First-principles data

[DFT (PBEsol)] FeCoS2 in Imm2: E_f = -0.43 eV atom⁻¹
[DFT-LDA] Cd3Hg2S2Te3 in Cm, +3% biaxial strain in the (001) plane, other dimensions held: direction-averaged in-plane stress σip (positive for tension) = 2.945 GPa
[GW (G₀W₀@PBE)] RbH in Fm-3m, on the lattice of CsH: computed direct gap Eg,dir = 5.292 eV; vs observed: unstrained RbH (Fm-3m): band gap = 4.91 eV (powder, optical transmission)
[optB88-vdW] LaPt5 in P6/mmm: cell volume per atom = 19.2 A^3/atom; vs observed: volume = 18.42 Å³/atom (diffraction)
[DFT (PBEsol)] half-Heusler ScNiBi in F-43m: crystal density = 8.855 g/cm³, ⟨dNN⟩ = 2.670 Å, lattice constant a = 6.167 Å, Sc-site bond length averaged over the 4 nearest neighbours = 2.670 Å; vs observed: a = 6.19 Å (half-Heusler (MgAgAs type), single crystal, X-ray diffraction)
[LAK] HfGe5N8 in I-4: electron band mass = 0.25 m_e
[DFT (PBEsol)] HfZrCN in P3m1: density of states within about 0.2 eV of the Fermi energy = 0.322 states/eV per atom, mean Fermi velocity ⟨vF⟩ = 5.052 10⁵ m/s
[SevenNet-l3i5 (machine-learned potential)] RuNiSi4 in P4/mmm, -1.5% (110) biaxial strain (remark: doubtful: it relaxed to a cell whose proportions differ from the given one's by over 8%): strain energy per atom = 1.794 meV atom⁻¹, direction-averaged in-plane stress σip (positive for tension) = -1.213 GPa
[GFN1-xTB (tight binding)] Ti3NbC4 in P-43m, uniaxial strain ε = -2% along [110]: strain energy per atom = 1.334 meV atom⁻¹, σ (uniaxial, tension positive) = -1.889 GPa
[DFT (PBE)] Ta3WVC5 in R3m: E_f = -0.43 eV atom⁻¹
[DFT (PBE)] Ge in Fm-3m, at 1.5 GPa (remark: doubtful: it includes the strain energy of another functional's geometry): enthalpy difference with respect to the cubic diamond structure = 285.9 meV atom⁻¹
[DFT (PBE)] orthorhombic perovskite BaZrS3, -1.5% (010) biaxial strain: lattice constant a = 7.060 Å, b = 10.15 Å, length of lattice vector c = 6.921 Å, crystal density = 4.350 g/cm³, ⟨dNN⟩ = 2.662 Å, distance from barium to the closest atom in its first coordination shell = 3.147 Å; vs observed: BaZrS3 (Pnma): a = 7.064, b = 9.984, c = 7.022 Å (powder X-ray diffraction, on the paper's own axes)
[PBE+D3(BJ)] In3GaSe2S2 in P3m1: compression modulus = 29 GPa
[DFT (PBEsol)] Al5GaP6 in P31m, in the Al5GaAs6 lattice: computed direct gap Eg,dir = 1.593 eV
[DFT-LDA] NaAsF4 in R-3m: Debye characteristic temperature from elastic data = 388.1 K
[DFT (PBEsol)] Zr5CO4 in R-3m, under 6 GPa: density of states within about 0.2 eV of the Fermi energy = 0.355 states/eV per atom
[PET-OMat-S (machine-learned potential)] KLaZrTiO6 in P2/m, at 4.5 GPa: cell volume per atom = 12.9 A^3/atom
[PBE+D3(BJ)] Bi2Sb2SeTe5 in R3m: lattice constant a = 4.285 Å, length of lattice vector c = 59.59 Å, crystal density = 7.249 g/cm³, ⟨dNN⟩ = 3.040 Å, distance from selenium to the closest atom in its first coordination shell = 3.016 Å, longest Se bond length in the first coordination shell = 3.075 Å
[DFT-LDA] ordered WS1.5Te0.5 in P3m1: computed band gap = 0.46 eV
[MACE-MPA-0+D3(BJ) (machine-learned potential)] Mo4S7Se in P3m1 (remark: without LO-TO splitting): highest optical phonon frequency at Γ = 485 cm^-1
[PBE+D3] NaLaS2 in R-3m (remark: doubtful: it includes the strain energy of another functional's geometry): relative energy E_rel (reference: I41/amd structure) = 13.65 meV atom⁻¹
[DFT-LDA] Hf2ZrC2N in P3m1, +1.2% (0001) biaxial strain: density of states within about 0.2 eV of the Fermi energy = 0.175 states/eV per atom
[DFT (PBEsol)] ordered Ge0.5Si0.5O2 in Cmmm, +1.5% (001) biaxial strain (remark: without LO-TO splitting): highest optical phonon frequency at Γ = 843 cm^-1
[DFT (PBEsol)] WSSe, 2D slab, in the TiSSe lattice (remark: doubtful): ionisation energy = 5.62 eV
[GW (G₀W₀@LDA)] ordered In0.5Al0.5Sb in P-4m2: computed direct gap Eg,dir = 1.051 eV
[DFT (PBE)] V3NiSi4 in R3: density of states within about 0.2 eV of the Fermi energy = 0.713 states/eV per atom
[r2SCAN meta-GGA] CdHgZnTe3 in Imm2, -1.5% biaxial strain in the (001) plane: cell volume per atom = 32.6 A^3/atom
[DFT (PBE)] rock-salt ScN, in the HfN lattice (remark: without LO-TO splitting): highest optical phonon frequency at Γ = 261 cm^-1; vs observed: ScN (Fm-3m): highest zone-centre phonon = 340.7 cm⁻¹ (film, spectroscopic ellipsometry)
[PET-OMAD-S (machine-learned potential)] chalcopyrite MgSiSb2: cell volume per atom = 29.8 A^3/atom
[DFT-LDA] c-ZrO2, under 3 GPa: computed band gap = 3.31 eV; vs observed: ZrO2 (cubic fluorite, Fm-3m) at ambient pressure: band gap = 5.8 eV (indirect)
[HSE06@PBE] Zr3SiO8 in P2/m: computed direct gap Eg,dir = 4.650 eV
[rSCAN] RuRhCo2 in P3m1, +1.5% (0001) biaxial strain: density of states within about 0.2 eV of the Fermi energy = 1.039 states/eV per atom, mean Fermi velocity ⟨vF⟩ = 3.436 10⁵ m/s, electron spin polarization in an energy window around EF = -18.70 %, maximum atom-resolved spin moment = 1.943 μ_B